Calculated properties

[GW (G₀W₀@HSE06)] MgH2CdO2Cl2 (No. 156): calculated smallest valence-to-conduction band gap at the same k-point = 5.819 eV
[HSE06] PbZn3Se2Te2 (No. 38), at the lattice parameters of PbCd3Se2Te2: calculated smallest valence-to-conduction band gap at the same k-point = 1.819 eV
[HSE12s] chalcopyrite CuInS2: calculated smallest valence-to-conduction band gap at the same k-point = 1.602 eV [measured: band gap 1.5 eV (chalcopyrite, 298 K)]
[B3LYP+SOC] BeGaAlSe4 (No. 82), -0.8% isotropic strain within the (001) plane: calculated smallest valence-to-conduction band gap at the same k-point = 2.834 eV, E(ε) − E(0) = 0.741 meV atom⁻¹, mean in-plane stress σ∥ (positive = tensile) = -0.643 GPa
[HSE06] Ra3SrTe4 (No. 65): calculated smallest valence-to-conduction band gap at the same k-point = 2.542 eV
[r2SCAN+rVV10] BN (No. 42), -1% isotropic strain within the (010) plane: calculated smallest valence-to-conduction band gap at the same k-point = 5.261 eV [measured: BN (hexagonal layered, P63/mmc): smallest direct gap 6.36 eV (film, 300 K, photocurrent excitation spectroscopy)]
[HSE06] Mg2GeO4 (No. 121): calculated smallest valence-to-conduction band gap at the same k-point = 5.583 eV, directional harmonic mean hole mass ⟨1/mh*⟩⁻¹ = 4.549 m0, Hill shear modulus = 32.89 GPa, polycrystalline Young's modulus (Hill) = 87.90 GPa, stiffness matrix element C11 = 124.3 GPa, stiffness matrix element C12 = 76.78 GPa [measured: Mg2GeO4 (spinel, Fd-3m): optical gap 5.1 eV (film, spectroscopic ellipsometry), shear modulus 110 GPa (single crystal, 298 K)]
[SCAN] Cu2ZnSiSe2Te2 (Fmm2), +2% uniaxial strain along [001], other dimensions held: calculated smallest valence-to-conduction band gap at the same k-point = 0.333 eV
[RS-DDH] TiSi2C3 (No. 156), +0.5% isotropic strain within the (10-10) plane: calculated smallest valence-to-conduction band gap at the same k-point = 1.791 eV
[optB88-vdW] NaAg3HfS4 (No. 215), shear strain of +1.12% between the [001] and [110] directions: calculated smallest valence-to-conduction band gap at the same k-point = 1.710 eV
[PBEsol] B2NP (No. 156), +1% isotropic strain within the (10-10) plane (remark: doubtful: the gap is so narrow that the bands may be crossed or inverted): calculated smallest valence-to-conduction band gap at the same k-point = 0.716 eV
[r2SCAN-L] Rb2OsO2F4 (No. 12): calculated smallest valence-to-conduction band gap at the same k-point = 1.432 eV
[PBEsol] Li2AlGaI8 (No. 5), uniaxial strain ∥ [001]: -0.75%: calculated smallest valence-to-conduction band gap at the same k-point = 2.659 eV
[HSE06] CdHg4Zn3Te8 (No. 156): calculated smallest valence-to-conduction band gap at the same k-point = 0.605 eV
[HSE06+D3(BJ)] TiZr3SSe7 (No. 156): calculated smallest valence-to-conduction band gap at the same k-point = 0.711 eV
[PBE0-1/3] wurtzite BeO (No. 186), shear strain of +6.75% between the [1-100] and [11-20] directions: calculated smallest valence-to-conduction band gap at the same k-point = 11.03 eV [measured: unstrained BeO (P63mc): band gap 10.6 eV]
[revM11] α-WCl6, at 2 gigapascals: calculated smallest valence-to-conduction band gap at the same k-point = 7.426 eV
[PBEsol] MgCN2 (R-3m), -3% uniaxial strain along [11-20], other dimensions held: calculated smallest valence-to-conduction band gap at the same k-point = 4.539 eV
[HSE06] BaMgPH (No. 186), -2% isotropic strain within the (0001) plane: calculated smallest valence-to-conduction band gap at the same k-point = 2.300 eV, E(ε) − E(0) = 6.201 meV atom⁻¹, mean in-plane stress σ∥ (positive = tensile) = -2.221 GPa
[PBEsol] zinc-blende MgTe, uniaxial strain ∥ [001]: +1%: calculated smallest valence-to-conduction band gap at the same k-point = 2.324 eV [measured: unstrained MgTe (F-43m): band gap 3.6 eV]
[DD-RSH-CAM] MgS (R3m): calculated smallest valence-to-conduction band gap at the same k-point = 5.388 eV
[HSE06] Cd2GeS4 (I-4), on the lattice of Cd2GeSe4: calculated smallest valence-to-conduction band gap at the same k-point = 2.509 eV
[HISS+SOC] BeCd4S5 (No. 82), at 1 gigapascals: calculated smallest valence-to-conduction band gap at the same k-point = 3.095 eV
[mBEEF] NaSbSe2 (No. 166): calculated smallest valence-to-conduction band gap at the same k-point = 1.223 eV [measured: NaSbSe2 (Fm-3m): band gap 1.3 eV (298 K, approximate)]